First-principles data

DFT-PBE run on Hf2ZrCN2 (space group P3m1), neutral Hf-on-Zr antisite, 24-atom cell finished: electronic density of states near the Fermi level (within about 0.4 eV) = 0.273 states/eV per atom
r2SCAN+rVV10 run on PbO (space group P4/nmm), sheet, 4-layer slab finished: ionisation energy = 4.35 eV
DFT-PBE run on γ-AgI finished: bulk elastic modulus = 26 GPa; vs lab value: bulk modulus 24.3 GPa (zincblende)
revTPSS run on HfMg₄N₄ (space group P4̄3m), carbon substitutional on nitrogen, substituted fraction x = 1/16 finished: net spin magnetisation per cell = 1 Bohr magnetons, maximum site-projected spin moment = 0.310 Bohr magnetons
PBE+D3(BJ) run on WNbS₂Se₂ (space group P6̄m2) finished: electronic density of states near the Fermi level (within about 0.4 eV) = 0.420 states/eV per atom
DFT-PBEsol run on ordered NiGe₀.₅Si₀.₅(100) surface (space group P2₁), 9.2 Å slab finished: electronic density of states near the Fermi level (within about 0.2 eV) = 0.373 states/eV per atom
DFT (r2SCAN) run on wurtzite ZnTe(112̄0) surface, 10.9 Å slab finished: ionisation energy = 5.57 eV; vs lab value: ZnTe (F-43m): ionisation energy 5.79 eV
DFT (r2SCAN) run on ordered Ga₀.₅Al₁.₅O₃ (space group R3), neutral vacant gallium site, 40 atoms/cell finished: net spin magnetisation per cell = 3 Bohr magnetons, maximum site-projected spin moment = 0.501 Bohr magnetons
DFT-PBEsol run on InAu (space group P4/mmm) finished: unit cell dimension a = 3.691 angstrom, cell parameter along the c axis = 2.922 angstrom, mass per unit volume = 13.01 g/cc, mean NN distance = 2.922 angstrom, shortest interatomic distance = 2.922 angstrom
DFT-PBE run on B1 TaC (remark: doubtful) finished: electronic density of states near the Fermi level (within about 0.4 eV) = 0.302 states/eV per atom
DFT-PBEsol run on HgCdSSe(112̄0) surface (space group P3m1), 4.3 Å slab finished: ionisation energy = 5.83 eV
DFT (r2SCAN) run on Ru₂Zr (space group P6₃/mmc) finished: electronic density of states near the Fermi level (within about 0.4 eV) = 0.947 states/eV per atom
SCAN run on SnO₂(0001) surface (space group P3₂21), 8.5 Å slab finished: ionisation energy = 7.90 eV; vs lab value: SnO2 (P42/mnm): ionisation energy 7.9 eV
PBE+D3(BJ) run on Al finished: mean atomic volume = 15.8 Å^3/atom; vs lab value: volume 16.41 Å³/atom (diffraction)
PET-MAD-S 1.6+D3(BJ) (machine-learned potential) run on Pb₂CdCs₃F₉ (space group P3̄m1) finished: largest normal-mode wavenumber at the simulation cell's Brillouin-zone center = 442.2 1/cm, mixing energy relative to CsPbF₃ and CsCdF₃ in the Pm3̄m structure = -2.826 meV atom⁻¹
DFT-PBE run on ZrSiC₂ (space group P3m1), neutral zirconium-on-silicon antisite (site 1 of 3), vs. pure elements, 36 atoms/cell finished: ΔE_f = -0.76 eV
GFN1-xTB (tight binding) run on Ge₃C (space group P4̄m2) finished: mean atomic volume = 18.3 Å^3/atom
DFT (r2SCAN) run on B20-type MnGe(001) surface, 7.1 Å slab (remark: doubtful: it includes the strain energy of another functional's geometry) finished: surface energy = 1.04 J/m²
DFT (r2SCAN) run on 2H-WSSe (space group P6₃mc), sheet, 2-layer slab (remark: doubtful) finished: ionisation energy = 4.49 eV
DFT (r2SCAN) run on MoAs2 (space group C2/m), (100) surface, 15.8 Å film finished: surface energy = 1.18 J/m²
DFT-PBEsol run on ordered ZnS₀.₇₅Se₀.₂₅ (space group Amm2) finished: unit cell dimension a = 3.838 angstrom, cell length b = 7.680 angstrom, cell parameter along the c axis = 10.86 angstrom, mass per unit volume = 4.532 g/cc, mean NN distance = 2.334 angstrom, average bond length from S to its 4 closest atoms = 2.332 angstrom
DFT-PBEsol run on TaCrSe₄ (space group P6̄m2), neutral vacant tantalum site, vs. pure elements, 24 atoms/cell (remark: doubtful: it includes the strain energy of another functional's geometry) finished: ΔE_f = 3.82 eV
HSE06@PBE run on ordered Sn₀.₅Si₀.₅O₂ (space group Cmmm), phosphorus substitutional on oxygen (3-fold site), substituted fraction x = 1/16 finished: theoretical largest energy gap near the Fermi level = 1.756 eV, theoretical E_LUMO − E_HOMO = 1.756 eV, net spin magnetisation per cell = 1 Bohr magnetons, maximum site-projected spin moment = 0.291 Bohr magnetons
DFT-PBEsol run on GeSiC (space group P3m1) (remark: doubtful: it includes the strain energy of another functional's geometry) finished: E_form = 0.44 eV/atom
PET-OMAD-S (machine-learned potential) run on Ru₃Ta (space group Pm3̄m) finished: E_form = -0.20 eV/atom
DFT-PBEsol run on AlInS₃ (space group R32), germanium substitutional on aluminum, substituted fraction x = 1/6 (remark: doubtful) finished: net spin magnetisation per cell = 0.206 Bohr magnetons, maximum site-projected spin moment = 0.036 Bohr magnetons
AM05 run on Al₅InN₆ (space group R3), neutral vacant aluminum site (site 2 of 3), vs. pure elements, 24 atoms/cell (remark: doubtful: it includes the strain energy of another functional's geometry) finished: ΔE_f = 9.81 eV
DFT-PBE run on LaMn2Si2 (space group I4/mmm), (101) surface, 3.8 Å film finished: mean NN distance = 2.499 angstrom, separation of the film's two opposite outermost atomic planes = 2.801 angstrom, shortest interatomic distance = 2.350 angstrom
DFT-PBEsol run on AlIn₂BP₄ (space group Cm) finished: theoretical bandgap = 0.33 eV
PBE+D3(BJ) run on CuSr₂O₂I₂ (space group I4/mmm), sheet, 2-layer slab finished: cleavage energy E_cl = 0.33 J/m²
optB88-vdW run on CaC2-type LaC₂(110) surface, 13.8 Å slab finished: WF = 2.42 eV
DFT-PBEsol run on CdCs₂Se₂O₆ (space group R3̄m) finished: average ε_∞ = 3.442, polarization-averaged long-wavelength refractive index = 1.855, birefringence (n_e − n_o) = -0.161